First-principles data

With r2SCAN, we obtain for scheelite-type LuVO<sub>4</sub> [I4<sub>1</sub>/a] a mean atomic volume of 11.4 Å3/atom. Measurements on LuVO4 (I41/amd) find a volume of 12.80 Å³/atom (298 K, diffraction).
With r2SCAN, we obtain for a Bi dopant on a Ge site (Bi<sub>Ge</sub>) (next to 5 Ge, 2 Nb and 3 Ta) in TaNb<sub>2</sub>Ge<sub>6</sub> [C222] (16.7% Bi substitution) a lattice constant a of 5.143 angstrom, a b-axis length of 8.881 angstrom, a c-axis length of 6.894 angstrom, a mean dopant-site bond length (CN = 10) of 2.924 angstrom and a ΔV/V (per-atom volumes) of 8.553 %.
With AM05, we obtain for the Co<sub>4</sub>Pt<sub>5</sub>Ni(110) surface [P4/mmm] (film 7.5 angstroms in thickness) (remark: doubtful: it includes the strain energy of another functional's geometry) a γ<sub>surf</sub> of 2.73 J/m^2.
Calculations on a Nb dopant on a Mo site (Nb<sub>Mo</sub>) in beta-Mn-type Mo<sub>3</sub>Al<sub>2</sub>C (site fraction 1/12) with PET-OMat-S (machine-learned potential) yield a substitution energy E<sub>sub</sub> of -0.50 eV.
Calculations on Mn2RuAl5 [Imm2] with PBEsol yield a calculated band gap E<sub>g</sub> of 0.00 eV.
With LDA, we obtain for the (110) surface of Ca3Zn2Si4 [C2/m] (7.7 Å film) a WF of 3.35 eV.
With r2SCAN, we obtain for Ta<sub>8</sub>Nb<sub>3</sub> [C2/m] a lattice constant a of 15.50 angstrom, a b-axis length of 4.664 angstrom, a c-axis length of 5.490 angstrom, a calculated density of 14.45 g/cm³, a mean NN distance of 2.838 angstrom and a β (conventional cell) of 90.13 °.
Calculations on a neutral Pb vacancy (V<sub>Pb</sub>) in BaPbHgO<sub>2</sub>Br<sub>2</sub> [Cm] (28-atom supercell, elemental reference states) with r2SCAN yield a formation enthalpy of 5.11 eV.
Calculations on the Sc<sub>6</sub>TaO<sub>12</sub>(10-11) surface [R-3] (film 11.8 angstroms in thickness) with r2SCAN (remark: doubtful: the cells may differ in a second way, such as a distortion that only some of them made, so their differences needn't come from the stated change) yield a γ<sub>surf</sub> of 1.34 J/m^2.
Calculations on InPS [P2<sub>1</sub>/m] with sX-LDA yield a calculated band gap E<sub>g</sub> of 0.00 eV.
Calculations on the Mg<sub>3</sub>RhPt<sub>2</sub>(10-10) surface [P-3m1] (film 11.4 angstroms in thickness) with HSE06 (remark: doubtful: it includes the strain energy of another functional's geometry) yield a γ<sub>surf</sub> of 1.85 J/m^2.
With PET-OMat-S (machine-learned potential), we obtain for S substituting for Te in CdHg2Se2Te [Cm] (1 in 6) a substitution energy E<sub>sub</sub> of -0.04 eV.